DFT results

r²SCAN gives NbCoNi2Al2 in Amm2 (remark: doubtful: it includes the strain energy of another functional's geometry) a ΔEf of -0.37 eV per atom.

GW (G0W0@PBE) predicts that AlGa2As2P in I-4m2, no. 119 has a calculated smallest direct gap of 1.904 eV.

In the lab, Al2Lu (Fd-3m) shows a density of 6.552 g/cm³ (X-ray density) and a = 7.743 Å (X-ray diffraction). r²SCAN predicts that cubic Laves phase Al2Lu has a crystal density of 6.656 g/cm3, a ⟨dNN⟩ of 2.880 angstrom, an a-axis length of 7.702 angstrom and a mean distance d_avg of the 16 nearest atoms from the Lu site of 3.229 angstrom.

In the lab, BP (F-43m) shows a smallest direct gap of 4.25 eV (film, photo- and electroreflectance). HSE06@PBE gives zinc-blende boron phosphide (-1% axial strain in the [110] direction) a calculated smallest direct gap of 4.135 eV.

vdW-DF predicts that ZrOS in P3m1 (remark: without LO-TO splitting) has a highest phonon wavenumber at q = 0 (without LO–TO splitting) of 407 1/cm.

PBEsol gives Al4In2N3As3 in Cm, no. 8 a V/N of 17.4 Å3/atom.

PBE gives AlRu3 in Immm, no. 71 a DOS near EF (about ±0.2 eV) of 0.911 states/eV per atom and an average Fermi velocity of 3.223 10⁵ m/s.

In experiments on unstrained CdTe (zincblende, F-43m), the static permittivity is 10.2 (300 K). PBEsol gives cadmium telluride (-1% axial strain in the [111] direction) (remark: doubtful) a total (electronic + ionic) dielectric constant of 12.3.

PBE predicts that SrSnS3 in Amm2 (at 3 GPa) has a DOS near EF (about ±0.2 eV) of 0.220 states/eV per atom.

vdW-DF predicts that 1T-platinum ditelluride (remark: doubtful: it relaxed to a cell whose proportions differ from the given one's by over 8%) has a DOS near EF (about ±0.2 eV) of 0.386 states/eV per atom.

r²SCAN predicts that Ni2RuCo in C2/m, no. 12 has a calculated band gap of 0.00 eV.

PBEsol gives V6PtPd in Pm-3 a ΔEf of -0.31 eV per atom.

PBEsol predicts that NbTaC in P3m1, no. 156 ((11-20) in-plane biaxial strain of +1.5%) has a V/N of 14.0 Å3/atom.

Measurements on AlN (P63mc) find a volume of 10.43 Å³/atom (diffraction). LDA gives aluminum nitride in P6_3/mmc, no. 194 a V/N of 14.6 Å3/atom.

PBE gives NiCoFe in I4mm, no. 107 ((100) in-plane biaxial strain of +1%) a V/N of 11.3 Å3/atom.

PBE predicts that ordered Mg0.625Hg0.375S0.5Se0.5 in R3m, no. 160 ((0001) in-plane biaxial strain of -1.5%) has a V/N of 25.9 Å3/atom.

PBE predicts that Zn3CdMg2O6 in P3m1, no. 156 (+3% equibiaxial strain in (0001), other strain components zero) has a hole eff. mass (directional harmonic avg.) of 0.752 m_e, a strain energy of 17.03 meV atom⁻¹ and a mean in-plane stress (negative in compression) of 6.806 GPa.

r²SCAN gives a two-dimensional structure of ordered GaSe0.5S0.5 (remark: without LO-TO splitting) a highest phonon wavenumber at q = 0 (without LO–TO splitting) of 349 1/cm.

In the lab, SiO2 (P3221) shows an optical gap of 8.5 eV (the onset of absorption, not the exciton's peak, at 80 K, by optical absorption, on a single crystal). PBEsol gives low cristobalite (silica) (-1% axial strain in the [110] direction) a calculated band gap of 5.54 eV.

PBE gives InGa2N2As in Imm2 a DOS near EF (about ±0.2 eV) of 0.153 states/eV per atom.

As measured, unstrained Nb2Hg2O7 (Fd-3m) has a band gap of 1.8 eV. PBE gives Nb2Hg2O7 in Fd-3m, no. 227 ((001) in-plane biaxial strain of +0.5%) a calculated band gap of 0.61 eV.

LDA predicts that a two-dimensional structure of manganese selenide (using the FeSe cell parameters) has an E_vac − EF of 4.71 eV.

GW (G0W0@PBE) predicts that ordered Sn0.25Si0.75 in R3m, no. 160 has a calculated smallest direct gap of 0.933 eV.

PET-MAD-S 1.6 (machine-learned potential) gives W3Ta4ZrC8 in R3m, no. 160 ((0001) in-plane biaxial strain of -0.8%) a strain energy of 2.049 meV atom⁻¹ and a mean in-plane stress (negative in compression) of -3.651 GPa.

LDA gives a sheet of TaSe2 a DOS near EF (about ±0.2 eV) of 0.606 states/eV per atom.

PBEsol gives InAgOS in P3m1, no. 156 (under an applied pressure of 4 GPa) a DOS near EF (about ±0.2 eV) of 0.396 states/eV per atom and an average Fermi velocity of 2.891 10⁵ m/s.

GLLB-SC predicts that SnSSe in Cc (+0.8% uniaxial strain along [010]) has an electron band mass of 0.36 m_e.

r2SCAN+rVV10+SOC predicts that MoSiC2 in P6_3mc, no. 186 has a ΔEf of 0.23 eV per atom.

PBEsol gives ordered Al0.5In0.5N in Cm, no. 8 ((001) in-plane biaxial strain of +0.75%) an electron band mass of 0.16 m_e.

PBE+D3(BJ) predicts that TiHf2S3Se3 in P3m1, no. 156 ((0001) in-plane biaxial strain of -1.2%) has a strain perpendicular to the (0001) plane of 0.536 %.

PBE gives ordered CuIn0.5Al0.5O2 in C2/m, no. 12 (remark: doubtful) a hole eff. mass (directional harmonic avg.) of 3.385 m_e.

PBEsol predicts that Lu2AsPO8 in I-4m2, no. 119 (remark: doubtful) has a hole eff. mass (directional harmonic avg.) of 3.211 m_e.